Simulation summary

Formula  Symmetry  Case  Functional  Computed band gap Eg [eV]  lab value
LaCoGe3  No. 107  (100) face, d_slab = 6.5 Å  HSE06  0.0  bulk LaCoGe3 (I4mm): band gap = 0 eV (a metal, no gap)
YRh2Ga2  No. 129  (100) face, d_slab = 4.2 Å  HSE06  0.0  -